Calculated properties

compound & symmetry & case & method & remark & result & measured \\
\hline
Al3AsSb2 & #156 & +3% uniaxial strain along [0001], other dimensions held & DFT-PBEsol & doubtful: the gap is so narrow that the bands may be inverted & hole mass (harmonic mean over directions) 0.153 m_e & - \\
Cd2SSe & #115 & -0.8% biaxial strain in the (001) plane & DFT-PBEsol & - & hole mass (harmonic mean over directions) 0.184 m_e; shear modulus (Hill average) 16.03 GPa; Young's modulus (Hill average) 44.01 GPa; elastic constant C11 84.44 GPa; elastic constant C12 36.01 GPa & - \\
Al2GaN3 & #71 & - & vdW-DF-cx & - & hole mass (harmonic mean over directions) 0.722 m_e & - \\
TiCoAs & #216 & on the lattice of TiCoSb & WC & - & hole mass (harmonic mean over directions) 0.670 m_e; largest spin moment on one atom 0.000 μB & - \\
PbSb2O6-type SrSb2O6 & #162 & - & DFT-PBEsol & - & hole mass (harmonic mean over directions) 3.582 m_e & - \\
rorisite (CaFCl) & #129 & +3% biaxial strain in the (001) plane & optB88-vdW & doubtful & hole mass (harmonic mean over directions) 1.696 m_e & - \\
KNa2CuO2 & I4mm & at 4 GPa & DFT (LDA) & doubtful & hole mass (harmonic mean over directions) 2.266 m_e & - \\
β-SrCN2 & R-3m & +1.6% biaxial strain in the (0001) plane, other dimensions held & DFT-PBEsol & - & hole mass (harmonic mean over directions) 0.886 m_e; energy relative to the unstrained cell 2.881 meV/atom; mean in-plane stress, positive in tension 1.819 GPa & - \\
AlB2N2P & #119 & - & DFT-PBE & - & hole mass (harmonic mean over directions) 0.399 m_e & - \\
InScN2 & #156 & - & DFT-PBEsol & doubtful & hole mass (harmonic mean over directions) 0.577 m_e & - \\
HfSiC2 & #160 & - & rSCAN & doubtful & hole mass (harmonic mean over directions) 1.334 m_e & - \\
Zn2STe & #160 & -1.5% uniaxial strain along [0001] & DFT-PBEsol & - & hole mass (harmonic mean over directions) 0.199 m_e; shear modulus (Hill average) 27.33 GPa; Young's modulus (Hill average) 71.56 GPa; elastic constant C11 103.8 GPa; elastic constant C12 41.12 GPa & - \\
zinc-blende BeTe & - & - & DFT-PBE & - & hole mass (harmonic mean over directions) 0.283 m_e & - \\
AlB2N3 & #119 & -0.5% biaxial strain in the (100) plane & DFT-PBEsol & doubtful & hole mass (harmonic mean over directions) 0.803 m_e & - \\
zinc-blende AlP & F-43m & +3% biaxial strain in the (001) plane, other dimensions held & LDA (VWN) & - & hole mass (harmonic mean over directions) 0.316 m_e & - \\
dolomite CaMgC2O6 & R-3 & - & DFT-PBEsol & doubtful & hole mass (harmonic mean over directions) 3.872 m_e & - \\
GaAlN2 & #160 & - & PBEsol+SOC & - & hole mass (harmonic mean over directions) 0.505 m_e & - \\
rock-salt BaTe & #225 & -1.5% uniaxial strain along [110] & WC & - & hole mass (harmonic mean over directions) 0.367 m_e & - \\
SrSn3Te4 & #221 & - & DFT (r2SCAN) & - & hole mass (harmonic mean over directions) 0.050 m_e & - \\
Li2CP2 & #139 & - & DFT (LDA) & - & hole mass (harmonic mean over directions) 0.259 m_e; elastic constant C11 35.71 GPa; elastic constant C12 15.04 GPa; elastic constant C13 21.49 GPa; elastic constant C33 27.79 GPa & - \\
w-BN & #186 & at 2.5 GPa & GFN1-xTB (tight binding) & - & hole mass (harmonic mean over directions) 0.974 m_e & - \\
Sr3SnTe4 & #221 & - & DFT (LDA) & - & hole mass (harmonic mean over directions) 0.072 m_e; shear modulus (Hill average) 22.60 GPa; Young's modulus (Hill average) 57.30 GPa; highest zone-centre vibration of the computed cell 143.7 cm⁻¹; Poisson's ratio (Hill average) 0.267; longitudinal speed of sound in a polycrystal 3.608 km/s & - \\
ceria (CeO2) & Fm-3m & +1.5% biaxial strain in the (001) plane & MS2 & - & hole mass (harmonic mean over directions) 1.450 m_e; energy relative to the unstrained cell 6.760 meV/atom; mean in-plane stress, positive in tension 5.840 GPa & - \\
GaAlP2 & #115 & +1.2% biaxial strain in the (110) plane & DFT (r2SCAN) & - & hole mass (harmonic mean over directions) 0.284 m_e; energy relative to the unstrained cell 2.385 meV/atom; mean in-plane stress, positive in tension 1.710 GPa & - \\
delafossite CuRhO2 & #166 & - & DFT (r2SCAN) & - & hole mass (harmonic mean over directions) 2.209 m_e & - \\
3C-SiC & #216 & +1% biaxial strain in the (001) plane, other dimensions held & DFT-PBEsol & - & hole mass (harmonic mean over directions) 0.481 m_e; energy relative to the unstrained cell 2.788 meV/atom; mean in-plane stress, positive in tension 5.082 GPa & unstrained SiC (3C, F-43m): hole mass = 0.45 m_e \\
zinc-blende CdTe & - & - & DFT-PBEsol & - & hole mass (harmonic mean over directions) 0.133 m_e; shear modulus (Hill average) 14.08 GPa; Young's modulus (Hill average) 37.97 GPa; elastic constant C11 53.18 GPa; elastic constant C12 36.12 GPa & hole mass = 0.66 m_e (zincblende, 77 K), shear modulus = 13.9 GPa (polycrystal), Young's modulus = 37 GPa (zincblende), C11 = 53.3 GPa (zinc blende), C12 = 36.5 GPa (zinc blende) \\
LiAsO3 & R-3c & - & DFT-PBEsol & doubtful & hole mass (harmonic mean over directions) 1.356 m_e & - \\
zinc-blende AlAs & #216 & -3.6% uniaxial strain along [110] & PBEsol+D3 & - & hole mass (harmonic mean over directions) 0.233 m_e & - \\
GeSiC2 & #115 & - & GFN1-xTB (tight binding) & - & hole mass (harmonic mean over directions) 0.650 m_e & - \\
MgCdTe2 & #115 & - & DFT-PBEsol & - & hole mass (harmonic mean over directions) 0.277 m_e; shear modulus (Hill average) 12.56 GPa; Young's modulus (Hill average) 34.01 GPa; highest zone-centre vibration of the computed cell 255.6 cm⁻¹; energy of mixing from CdTe and MgTe in the F-43m structure 2.682 meV/atom; Poisson's ratio (Hill average) 0.353 & - \\
cuprite (Cu2O) & - & - & LDA (VWN) & - & hole mass (harmonic mean over directions) 0.349 m_e & hole mass = 0.66 m_e (cuprite, cyclotron resonance) \\